DFT results

cubic pyrochlore AgSbO3 (using the r²SCAN-relaxed structure) was studied in DD-r2SCANH with spin-orbit coupling, where its theoretical least direct gap equals 2.98 eV. Experiment gives AgSbO3 (Fd-3m) an optical gap of 2.3 eV (at room temperature, by spectroscopic ellipsometry, on a polished pressed pellet).

TiCl4 in P2_1/c was studied in r2SCAN+D3, where its theoretical least direct gap equals 3.68 eV.

thenardite-type Cd2SiO4 was studied in PBEsol, where its formation energy equals -1.88 eV/atom.

Within PBE, iodargyrite (AgI) is found to have a formation energy of -0.27 eV/atom. Experiment gives it a formation enthalpy of -62 kJ/mol, or -0.321 eV/atom (hexagonal, 298 K).

Within B3LYP, Zr2InC MAX phase is found to have a formation energy of -0.79 eV/atom.

Within HSE06, IrS2 in Pnma is found to have a volume of 16.5 Å³/atom. When IrS2 (Pnma) is measured, the volume is 16.54 Å³/atom (diffraction).

Rb4Ge(P2Se6)2 in Pca2_1 was studied in r2SCANh, where its formation energy equals -0.69 eV/atom.

orthorhombic PtSi in Pnma was studied in PBEsol, where its lattice constant a equals 5.588 Å and its lattice constant b equals 3.603 Å. Measurements on it find a = 5.93 Å (oP8, on the paper's own axes).

Within r²SCAN, geikielite (MgTiO3) in R-3 (structure from r2SCAN with the rVV10 vdW correction) is found to have an electronic permittivity of 4.39.

seligmannite (PbCuAsS3) was studied in LDA, where its static dielectric constant equals 23.4. Experiment gives PbCuAsS3 (Pmn21) a static permittivity of 40 (seligmannite, 295 K, at 2 GHz).

Within B3LYP, stibiocolumbite (NbSbO4) is found to have a theoretical least direct gap of 4.32 eV. Measurements on it find a band gap of 3.12 eV (powder).

layered perovskite Sr2TiO4 was studied in HSEsol (remark: of the electrons alone, at long wavelengths), where its refractive index equals 2.06 and its birefringence equals 0.0289.

natrotantite (Na2Ta4O11) was studied in r²SCAN, where its formation energy equals -3.00 eV/atom.

spinel ZnMn2O4 was studied in HSE06+D3, where its spin moment of Mn equals 3.29 μB.

Be3Mn4Si3O12S in P-43n was studied in vdW-DF2, where its bulk modulus equals 108 GPa. As measured, it has a bulk modulus of 111 GPa (helvite, single crystal, single-crystal compression).

spessartine (Mn3Al2Si3O12) was studied in AM05, where its spin moment of Mn equals 4.23 μB.